Simulation summary

Crystal, Symmetry, Functional, Volume [Å³/atom], experiment
Sr₃SF₃, R3̄, r²SCAN, 22.0, -
Ti₆O₁₁, P1̄, r²SCAN+U, 11.5, Ti6O11 (C2/m): volume 11.48 Å³/atom (diffraction)
CuBaSb₂Te₄, Cmcm, r²SCAN+rVV10, 31.5, -
Sr₃Ba₄, P6/mmm, r²SCAN, 65.7, -